LDA run on diindium trioxide (In₂O₃) (P-4m2, #115) (remark: doubtful: it includes the strain energy of another functional's geometry) finished: enthalpy of formation = -1.6 eV atom⁻¹; vs observed: In2O3 (bixbyite, Ia-3): formation enthalpy = -926 kJ/mol
PBEsol run on HgZn₂SeTe₂ (P3m1, #156) finished: unit-cell edge length a = 4.293 Å, c = 10.62 Å, crystal density = 6.519 g/cc, mean nearest-neighbour distance = 2.602 Å, shortest Hg–X distance (X in the first shell) = 2.630 Å, longest Hg–X distance (X = first-shell neighbor) = 2.759 Å
r2SCAN+D3(BJ) run on Mo₂SSe₃ (Imm2, #44), (010) plane strained biaxially by +2% finished: orientationally averaged effective hole mass (harmonic average) = 0.757 m0
PBEsol run on Hf2CoCuSn2 (P3m1) finished: enthalpy of formation = -0.4 eV atom⁻¹
PET-OMAD-S (machine-learned potential) run on In₂PSb (P3m1, #156) finished: lowest zone-centre optic mode frequency (negative when imaginary) = 36.59 cm⁻¹
HSE06 run on Mo₃ReS₅Se₃ (P3m1, #156), (0001) plane strained biaxially by +1.6% (remark: doubtful: the k-mesh, or the interpolation on it, may be too coarse) finished: net spin moment = 0.1 μB per atom
PET-OMat-S+D3(BJ) (machine-learned potential) run on Ga₈Se₅S₃ (P3m1, #156) finished: mean atomic volume = 23 Å3/atom
MACE-MPA-0 (machine-learned potential) run on Ga₇AlAs₆Sb₂ (Pm, #6) (remark: without LO-TO splitting) finished: highest Γ-point phonon frequency = 331 cm⁻¹
r²SCAN run on WC-type niobium(III) nitride (P-6m2, #187), (0001) plane strained biaxially by -1.5% finished: computed electronic band gap = 0.0 eV; vs observed: unstrained NbN (Fm-3m): band gap = 0 eV (a metal, no gap)
SevenNet-l3i5+D3(BJ) (machine-learned potential) run on SnGeSi₂O₈ (C2, #5) finished: mean atomic volume = 15 Å3/atom
PBE run on Hg2ZnTe3 (Imm2), +2% uniaxial strain along [010] finished: longest Te–X distance (X = first-shell neighbor) = 2.897 Å, avg. transverse strain εT = -0.609 %
SCAN run on YScInN₃ (I4mm, #107) finished: enthalpy of formation = -1.3 eV atom⁻¹